Calculated properties

When Sr₅MgIn₄ in P4/mmm is calculated with SCAN+rVV10, the calculated band gap is 0.00 eV.
When the YbRu₂Si₂(100) surface in I4/mmm (6.2 Å thick) is calculated with PBEsol, the calculated band gap is 0.00 eV.
When the (11-20) surface of Nb2CSb in R-3m (9.8 Å film) is calculated with MS-PBEl, the calculated band gap is 0.00 eV.
We ran HISS+SOC on the (010) surface of PdAu4Al in Amm2 (6.0 Å film) and found that its calculated band gap is 0.00 eV.
We ran SCAN+rVV10 on Zr₃Te in P4/mmm and found that its calculated band gap is 0.00 eV.
When the KBiS₂(101̄0) surface in P3̄m1 (10.5 Å thick) is calculated with PBEsol+D3(BJ), the calculated band gap is 1.46 eV. When bulk KBiS2 (R-3m) is measured, the band gap is 1.55 eV (powder, diffuse reflectance).
When IrAl₃ in P6₃/mmc is calculated with r²SCAN+rVV10, the calculated band gap is 0.00 eV.
When Ta₂WMn in Fm3̄m is calculated with PBEsol+SOC, the calculated band gap is 0.00 eV.